Computed values

Crystal & Space group & System & Method & Remark & Result & observed \\
\hline
AuGa2Zn2 & Ccc2 & biaxial ε_∥ = -1%, (010) plane & DFT-PBE & doubtful & direction-averaged in-plane stress σ_ip (positive for tension) -0.719 GPa & - \\
hcp Cd & P63/mmc & - & PET-OMAD-S (machine-learned potential) & - & volume 21 A^3/atom & volume 21.59 Å³/atom (diffraction) \\
Ag6BSi2 & P-62m & - & SevenNet-0 (machine-learned potential) & - & B_0 68 GPa & - \\
B5GaN4P2 & Amm2 & - & GFN1-xTB (tight binding) & without LO-TO splitting & maximum zone-center phonon frequency (no LO-TO splitting) 1312 cm⁻¹ & - \\
MnBr2 & C2/m & -0.8% biaxial strain in the (001) plane & rVV10 & - & maximum local spin moment 4.374 Bohr magnetons; strain-induced change in total energy 0.713 meV atom⁻¹; direction-averaged in-plane stress σ_ip (positive for tension) -0.542 GPa & unstrained MnBr2 (trigonal, P-3m1): ordered moment 5 μB (for Mn, 1.35 K) \\
CN3Ti4 & Pm-3m & external pressure of 2.5 GPa & DFT-r2SCAN & without LO-TO splitting & maximum zone-center phonon frequency (no LO-TO splitting) 626 cm⁻¹ & - \\
GeNbSiTi & Pmm2 & biaxial ε_∥ = -2%, (001) plane & DFT-PBEsol & - & electronic density of states near the Fermi level (within about 0.2 eV) 0.529 states/eV per atom; strain-induced change in total energy 14.68 meV atom⁻¹; direction-averaged in-plane stress σ_ip (positive for tension) -7.706 GPa & - \\
V3Fe2Cd6Al2 & I-43m & - & DFT-PBE & - & maximum local spin moment 2.340 Bohr magnetons & - \\
GaGe2SbTe5 & P3m1 & biaxial ε_∥ = +1.5%, (0001) plane & LDA+SOC & doubtful & electronic density of states near the Fermi level (within about 0.2 eV) 0.297 states/eV per atom & - \\
LaYNi2O6 & P4/mmm & - & DFT-PBEsol & doubtful: it includes the strain energy of another functional's geometry & enthalpy of formation -2.3 eV/atom & - \\
Ge5Si3 & Pmm2 & - & DFT-r2SCAN & - & longest Ge–neighbour distance in the first coordination sphere 2.450 Å & - \\
beta-N4Si3 & P63/m & biaxially strained by +2.25% in the (11-20) plane, cell otherwise fixed & SCAN & - & CBM effective mass 0.50 mₑ & N4Si3 (amorphous): electron mass 0.5 m_e (film, approximate value) \\